When ordered W0.5Mo0.5SSe [Pm, no. 6] is calculated with DFT (LDA), the calculated smallest direct gap is 1.267 eV. When W0.5Mo0.5SSe (alloy, P63/mmc) is measured, the optical gap is 1.74 eV (nanostructure, UV-Vis absorbance).